Computed values

In the lab, CaNi2As2 (I4/mmm) shows a = 4.055, c = 9.921 Å (collapsed-tetragonal ThCr2Si2-type, single crystal, 300 K, single-crystal XRD). At the DFT (r2SCAN) level, CaNi2As2 (I4/mmm) shows a ρ_calc of 6.236 g/cm³, a mean NN distance of 2.505 Å, a unit-cell parameter a of 4.056 Å, a c-axis lattice parameter of 9.949 Å and an average Ni-site bond length (4 nearest neighbors) of 2.342 Å.

According to DFT (r2SCAN), TiSiC2 (P3m1) has a ρ_calc of 3.553 g/cm³, a mean NN distance of 1.938 Å, a unit-cell parameter a of 3.189 Å, a c-axis lattice parameter of 10.61 Å and an average Ti-site bond length (4 nearest neighbors) of 2.008 Å.

According to optB88-vdW, TiNbN2 (P-6m2) (+3% uniaxial strain along [0001]) has a computed band gap of 0.00 eV.

According to MACE-MPA-0 (machine-learned potential), GeSi11 (Pmm2) (+1% uniaxial strain along [010]) has an E_strained − E_unstrained of 0.789 meV per atom and a uniaxial tensile stress (negative in compression) of 1.232 GPa.

At the HSE06@PBE level, InGa3Se3S (P3m1) (at 6 GPa) shows a computed band gap of 1.31 eV.

As measured, unstrained CuCl (F-43m) has a highest zone-centre phonon of 166 cm⁻¹ (4.2 K, inelastic neutron scattering). At the DFT (PBEsol) level, wurtzite CuCl (P63mc) (+3% biaxial strain in the (0001) plane, other dimensions held) (remark: without LO-TO splitting) shows a maximum zone-center phonon frequency (no LO-TO splitting) of 245 cm⁻¹.

According to DFT (PBEsol), Zn3GeO4 (Cm) has a unit-cell parameter a of 5.559 Å, a b of 5.421 Å, a c-axis lattice parameter of 6.926 Å, a ρ_calc of 5.427 g/cm³, a mean NN distance of 1.933 Å and a lattice parameter β (conventional cell) of 102.7 deg.

At the MACE-MPA-0+D3(BJ) (machine-learned potential) level, CdI2-type SnSe2 (+2% biaxial strain in the (0001) plane, other dimensions held) shows a softest optical mode frequency at q = 0 (negative if unstable) of 113.3 cm⁻¹.

At the rVV10 level, NbReSe3Te (P3m1) shows a cell volume per atom of 23.5 Å³ per atom.

At the rigid-ion Morse (force field) level, MgSn2O5 (Cmcm) (+2% uniaxial strain along [010], other dimensions held) shows an E_strained − E_unstrained of 3.863 meV per atom and a uniaxial tensile stress (negative in compression) of 4.708 GPa.

At the PBE0 level, GeSb2Te4 (I-4m2) (at 1 GPa) shows a computed band gap of 0.00 eV.

At the DFT (PBEsol) level, Sn3Ge3N8 (P-6) (-1% biaxial strain in the (0001) plane) shows a strain component in the direction normal to (0001) of 0.254 %.